DFT results

WC predicts that AlNbO4 [I41md] has a computed band gap of 2.16 eV.
sX-LDA gives InAl3B2Sb6 [P3m1] a computed band gap of 0.00 eV.
rVV10 gives AgAlCl4 [I-4] (remark: doubtful: it relaxed to a cell whose proportions differ from the given one's by over 8%) a computed band gap of 3.27 eV.
r²SCAN50 predicts that MgCdTe2 [I-42d] has a computed band gap of 4.57 eV.
HISS gives ZrTi2CuCd2 [I4/mmm] (remark: doubtful: it relaxed to a cell whose proportions differ from the given one's by over 8%) a computed band gap of 0.00 eV.
HSE predicts that Mg3STe2 [P-3m1] ((10-10) biaxial strain, ε = -1%) has a computed band gap of 1.08 eV.
r²SCANh gives MgHg3S2Te2 [Amm2] a computed band gap of 0.58 eV.
GGA-PBEsol gives Lu2TaBiO8 [C2] a computed band gap of 1.34 eV.
rVV10 gives Si13C [I-4m2] a computed band gap of 0.00 eV.
Measurements on unstrained K (Im-3m) find a band gap of 0 eV (a metal, no gap). HISS predicts that K [Im-3m] (+2% biaxial strain in the (001) plane) has a computed band gap of 0.00 eV.
HSE12s gives HfAuAl [P63/mmc] a computed band gap of 0.00 eV.
In experiments on PdSeO3 (P21/m), the optical gap is 2.71 eV (nanostructure, 2 layers, UV-vis absorption). PBEsol+DMFT predicts that PdSeO3 [P21/m] (-2.4% biaxial strain in the (001) plane) has a computed band gap of 1.23 eV.